First-principles data

Crystal & Space group & Case & Method & Remark & Result & measured \\
\hline
Ga₂PAs & P3m1 & at p = 4.5 GPa & GGA-PBE & - & lowest zone-center optical phonon frequency (negative if imaginary) 58.71 cm^-1 & - \\
AuCu intermetallic & Pm3̄m & - & DFT-LDA & - & D(E) averaged from about 0.2 eV below to about 0.2 eV above E_F 0.322 states/eV per atom & - \\
ScGa2BAs4 & Pm & - & DFT-LDA & doubtful: it includes the strain energy of another functional's geometry & formation energy -0.15 eV per atom & - \\
WC-type MoP & - & at p = 10 GPa & GGA-PBEsol & without LO-TO splitting & highest Γ-point phonon frequency 442 cm^-1 & MoP (P-6m2) at ambient pressure: highest zone-centre phonon 409 cm⁻¹ (single crystal, Raman at room temperature) \\
InGaPSb & R3m & - & DFT-LDA & - & formation energy -0.07 eV per atom & - \\
HfSi5C6 & P3m1 & - & GGA-PBE & - & CBM effective mass 0.94 m₀ & - \\
HfZr₃O₈ (hafnium zirconium oxide) & P4̄m2 & -1.6% uniaxial strain parallel to [001] & MACE-MPA-0 (machine-learned potential) & - & energy relative to the unstrained structure 2.587 meV per atom; axial stress under uniaxial loading (tensile positive) -4.560 GPa & - \\
YTaO₄ (yttrium tantalum oxide) & P4̄m2 & at p = 10 GPa & PET-OMAD-S (machine-learned potential) & - & average volume per atom 10.7 Å³ per atom & YTaO4 (P2/c) at ambient pressure: volume 12.21 Å³/atom (diffraction) \\
Ca₆CN₂Te & P4/mmm & - & HSE06@PBE & - & computed bandgap energy 1.09 eV & - \\
WMo₆ intermetallic & Fmmm & under biaxial strain of -3% in the (010) plane, other dimensions fixed & GGA-PBEsol & - & D(E) averaged from about 0.2 eV below to about 0.2 eV above E_F 0.552 states/eV per atom; energy relative to the unstrained structure 62.99 meV per atom; average in-plane stress (tensile positive) -23.14 GPa & - \\
Hg₃SSeTe & P3m1 & - & PET-MAD-S 1.6 (machine-learned potential) & - & average volume per atom 30.4 Å³ per atom & - \\
Sn3S5Se & P3m1 & at 0.5 GPa & r²SCAN+rVV10 & - & computed E_g^dir 1.627 eV & - \\
Zn₅STe₄ & R3m & - & MACE-MPA-0 (machine-learned potential) & - & G_Hill 20.54 GPa; E_VRH 53.69 GPa; C11 77.47 GPa; C12 33.68 GPa; C13 25.96 GPa; C33 91.67 GPa & - \\
V₆BiSb (vanadium bismuth antimonide) & P6̄m2 & - & GGA-PBE & - & mass density 8.280 g/cm3; mean nearest-neighbour distance 2.576 Å; lattice parameter a 5.659 Å; cell parameter along the c axis 4.602 Å; average distance from the V site to its 12 nearest neighbors 2.810 Å & - \\
CaF₂ (calcium fluoride) & Fm3̄m & +3% uniaxial strain parallel to [001] & PBE+D2 & - & computed E_g^dir 7.449 eV & unstrained CaF2 (Fm-3m): smallest direct gap 12.1 eV (far-UV reflectance) \\
TiSiO₄ & F4̄3m & - & GGA-PBEsol & - & lowest zone-center optical phonon frequency (negative if imaginary) 17.18 cm^-1; relative permittivity ε_r (electronic contribution, averaged over directions) 2.597; mean long-wavelength refractive index 1.612; signed birefringence (n_ε − n_ω) 0.000 & - \\
Li₂NiZrO₄ (lithium nickel zirconium oxide) & C2/m & -2.4% uniaxial strain parallel to [010] & GGA-PBE & - & longest Ni–X distance (X = first-shell neighbor) 2.138 Å; mean lateral strain ε_lat 0.526 % & - \\
paraelectric LiNbO₃ & R3̄c & - & RPBE & doubtful: it includes the strain energy of another functional's geometry & formation energy -2.40 eV per atom & LiNbO3 (R3c): formation enthalpy -1338 kJ/mol, or -2.774 eV/atom \\
KLaZr2O6 & I-42m & - & revTPSS & - & CBM effective mass 2.86 m₀ & - \\
Ge₂InGaTe₅ & P3m1 & - & r²SCAN & - & D(E) averaged from about 0.2 eV below to about 0.2 eV above E_F 0.290 states/eV per atom & - \\
Cs₂AgAsCl₆ & P4/mmm & - & GGA-PBEsol & - & formation energy -1.23 eV per atom & - \\
ZnCr₂O₄ (zinc chromium oxide) & I4₁/amd & - & rigid-ion Morse (force field) & doubtful & average volume per atom 10.4 Å³ per atom & ZnCr2O4 (Fd-3m): volume 10.32 Å³/atom (298 K, diffraction) \\
In₆As₅N & P31m & +2.4% biaxial strain parallel to (0001) & r²SCAN & - & lattice strain perpendicular to the (0001) planes -1.264 % & - \\
VPtSSe3 & P3m1 & -1.5% biaxial strain in the (0001) plane & GGA-PBE & - & magnetic moment per atom 0.20 μ_B/atom & - \\
Na₂S (sodium sulfide) & P6₃/mmc & - & CHGNet 0.3.0 (machine-learned potential) & - & average volume per atom 20.5 Å³ per atom & Na2S (Fm-3m): volume 23.39 Å³/atom (diffraction) \\
Si₃Ge₅ & Pmm2 & - & Tersoff (force field) & - & lowest zone-center optical phonon frequency (negative if imaginary) 116.4 cm^-1 & - \\
Mg₂CdZnS₄ (magnesium cadmium zinc sulfide) & I4̄2m & +2.4% biaxial strain parallel to (001) & HSE06@PBE & - & computed E_g^dir 3.118 eV & - \\
VNi₂AlO₆ (vanadium nickel aluminum oxide) & R3 & - & GGA-PBE & - & formation energy -1.77 eV per atom & - \\
InV2CoH6 & Amm2 & - & DFT-LDA & - & D(E) averaged from about 0.2 eV below to about 0.2 eV above E_F 0.451 states/eV per atom & - \\
Zn₂SnGeN₄ & Pc & at p = 5 GPa & HSE06@PBE & - & computed bandgap energy 2.14 eV & - \\
C₂GeSi & C2/m & - & GGA-PBE & - & average volume per atom 12.2 Å³ per atom & - \\
Co₂Cu₃ intermetallic & R3̄m & - & optB88-vdW & - & D(E) averaged from about 0.2 eV below to about 0.2 eV above E_F 0.914 states/eV per atom; spin polarisation near the Fermi level -61.95 %; largest local magnetic moment (spin contribution) 1.523 μ_B & - \\